According to SevenNet-l3i5 (machine-learned potential), VNb2CN2 [P-6m2] has a ΔH_f of -0.62 eV/atom. According to PBEsol, ZrSiC2 [P3m1] has a ΔH_f of 0.00 eV/atom. At the r2SCAN+D4 level, SiO2 (silicon dioxide) [I4_1/amd] (remark: doubtful: it includes the strain energy of another functional's geometry) shows a ΔH_f of -2.90 eV/atom. In experiments on SiO2 (low quartz, P3121), the formation enthalpy is -910.86 kJ/mol, or -3.1468 eV/atom (298.15 K, fluorine combustion calorimetry). According to PBEsol, Ti2NbCN2 [P3m1] (remark: doubtful) has a ΔH_f of -1.43 eV/atom. At the PET-OMAD-S (machine-learned potential) level, Ta2VB6 [R-3m] shows a ΔH_f of -0.73 eV/atom. According to PET-OMAD-S (machine-learned potential), YGaPb [F-43m] has a ΔH_f of -0.26 eV/atom. At the PET-OMAD-S (machine-learned potential) level, chalcopyrite GaAlAs2 shows a ΔH_f of -0.37 eV/atom. At the LDA level, niobium indium carbide MAX phase (remark: doubtful: it includes the strain energy of another functional's geometry) shows a ΔH_f of -0.52 eV/atom. At the PBEsol level, ScYAlN3 [P3m1] shows a ΔH_f of -1.65 eV/atom. According to PBEsol, MgCdSe2 [P3m1] has a ΔH_f of -0.88 eV/atom. At the PBEsol level, TiHfCAs [P3m1] shows a ΔH_f of -0.79 eV/atom. At the LDA level, Mg4NiAg3Sb4 [P-43m] shows a ΔH_f of -0.33 eV/atom. At the r²SCAN level, ZrTiN [Pmn21] shows a ΔH_f of -1.37 eV/atom. At the LAK level, K4ClF3 [Pm-3m] (remark: doubtful: it includes the strain energy of another functional's geometry) shows a ΔH_f of -2.73 eV/atom. At the PBE level, W3Ta [P42/mmc] shows a ΔH_f of 0.05 eV/atom. According to r²SCAN, Ta3TiC4 [Cmmm] has a ΔH_f of -0.86 eV/atom. According to r²SCAN, YC6 [Pm-3m] has a ΔH_f of 2.07 eV/atom. At the LDA level, antiperovskite Ti3AlC shows a ΔH_f of -0.66 eV/atom. At the PBEsol level, β-strontium carbodiimide shows a ΔH_f of -0.91 eV/atom. Experiment gives SrCN2 (phase not stated) a formation enthalpy of -72.5 kcal/mol (298 K). At the PET-OMat-S (machine-learned potential) level, Li3Cu [Pm-3m] shows a ΔH_f of 0.01 eV/atom. At the PBEsol level, TiTaVC3 [I4mm] shows a ΔH_f of -0.71 eV/atom. At the r²SCAN level, Ta3NbC4 [Cmmm] shows a ΔH_f of -0.73 eV/atom. At the r²SCAN level, Ti3Pt [Pm-3n] shows a ΔH_f of -0.70 eV/atom. According to MACE-MPA-0 (machine-learned potential), EuGe2-type CaSi2 [P-3m1] has a ΔH_f of -0.38 eV/atom. When CaSi2 (R-3m) is measured, the formation enthalpy is -113 kJ/mol, or -0.392 eV per atom (give or take 0.017, at 298 K, from vapour pressures by Knudsen effusion). At the r²SCAN level, ZrTa3C4 [Pm-3m] (remark: doubtful: it includes the strain energy of another functional's geometry) shows a ΔH_f of -0.82 eV/atom. According to RPBE, C15 HfMo2 has a ΔH_f of -0.16 eV/atom. In experiments on HfMo2 (Fd-3m), the formation enthalpy is -19.2 kJ/mol (powder, high-temperature direct synthesis calorimetry). At the r²SCAN level, NiCuAl [P3m1] shows a ΔH_f of -0.13 eV/atom. According to PBEsol, NbCu [P6_3/mmc] has a ΔH_f of 0.58 eV/atom. According to rSCAN, KSnP [P63mc] (remark: doubtful: it includes the strain energy of another functional's geometry) has a ΔH_f of -0.44 eV/atom. At the MACE-MPA-0 (machine-learned potential) level, VSb2 (vanadium diantimonide) [I4/mcm] shows a ΔH_f of -0.09 eV/atom. At the rev-vdW-DF2 level, TiRh2In [Fm-3m] (remark: doubtful: it includes the strain energy of another functional's geometry) shows a ΔH_f of -0.61 eV/atom. According to PBEsol, CoRuAl2 [P4/mmm] (2 + 2 superlattice) has a ΔH_f of -0.61 eV/atom.